Computed values

HfO2 (P42/nmc) by PBE -> relative permittivity ε<sub>r</sub> (electronic contribution, averaged over directions) 4.970, n<sub>avg</sub> (long-wavelength limit, mean over directions) 2.229, signed birefringence (n<sub>ε</sub> − n<sub>ω</sub>) -0.099, lowest q = 0 optical phonon frequency ν<sub>opt</sub> (minus sign if imaginary) -32.41 cm^-1; vs observed: HfO2 (phase not stated): electronic permittivity 4 (from refractive index squared), refractive index 1.95 (infrared)
Br<sub>5</sub>Cs<sub>3</sub>Zn (#140), -4.5% biaxial strain in (001), no Poisson relaxation by LDA -> m<sub>e</sub>* 0.35 m0
AuCuGe<sub>2</sub>Zn<sub>2</sub> (#160) by PBEsol -> mass density 8.742 g/cm^3, mean nearest-neighbor separation 2.481 Å, cell parameter a 4.136 Å, lattice constant c 20.64 Å, ⟨d<sub>NN</sub>⟩ (Cu site, 8-fold coordination) 2.488 Å
GeO<sub>8</sub>Si<sub>2</sub>Sn (#65), (001) biaxial strain, ε = -1.6% by MACE-MPA-0 (machine-learned potential) -> volume per atom 9.3 Å^3/atom
Al3SbAs2 (P3m1), on the lattice of Ga3SbAs2 by PBEsol -> theoretical lowest direct bandgap 0.500 eV
Au<sub>3</sub>Cu<sub>3</sub>Sn<sub>2</sub> (#38) by PBEsol -> first-shell Sn bond distance (max.) 3.088 Å
Cl<sub>3</sub>Cs<sub>2</sub>Rb (#139) by PBE -> Voigt–Reuss–Hill shear modulus 6.43 GPa, E<sub>Hill</sub> 16.50 GPa, elastic constant C<sub>11</sub> 20.73 GPa, elastic constant C<sub>12</sub> 12.18 GPa, elastic constant C<sub>13</sub> 5.05 GPa
ordered GaP<sub>0.25</sub>As<sub>0.75</sub> (#6) by RPBE -> theoretical lowest direct bandgap 0.856 eV; vs observed: GaP0.25As0.75 (alloy, F-43m): band gap 1.72 eV (film, photoluminescence)